First-principles data

crystal & space group & case & experiment & functional & V/N [A^3/atom] \\
\hline
monoclinic TeAsBr & C2/m, monoclinic & - & - & r2SCAN+D3(BJ) & 28.6 \\
β-TeO2 & Pbca & +1.6% uniaxial strain along [001] & unstrained TeO2 (Pbca): volume 15.36 Å³/atom (diffraction) & r2SCAN+D3(BJ) & 15.3 \\
GdY3Cu2O8 & Amm2 & -2% uniaxial strain along [010] & - & DFT-r2SCAN & 12.3 \\
trigonal AuCuIn2Sb4 & P3m1, trigonal & - & - & PET-MAD-S 1.6 (machine-learned potential) & 25.2 \\
GeSi3O8 & Cmmm & - & - & TM & 8.2 \\
orthorhombic Li2Ba2BiSb & Imma, orthorhombic & +2% equibiaxial strain in (001) & - & DFT-r2SCAN & 32.7 \\
CdZnPbSe4 & I-4 & - & - & DFT-PBEsol & 27.1 \\
Nb3Mo3PbGe & R3 & - & - & PET-OMAD-S (machine-learned potential) & 16.7 \\
rhombohedral Ru2Ag2Co & R3m, rhombohedral & parallel spin alignment & - & DFT-PBEsol & 14.1 \\
AgCuZn4 & C2/m & - & - & DFT-r2SCAN & 14.0 \\
monoclinic TiSn3S4Te4 & C2, monoclinic & -0.75% equibiaxial strain in (100) & - & DFT-PBEsol & 26.5 \\
scheelite calcium tungstate & - & - & volume 13.03 Å³/atom (diffraction) & MACE-MPA-0 (machine-learned potential) & 13.7 \\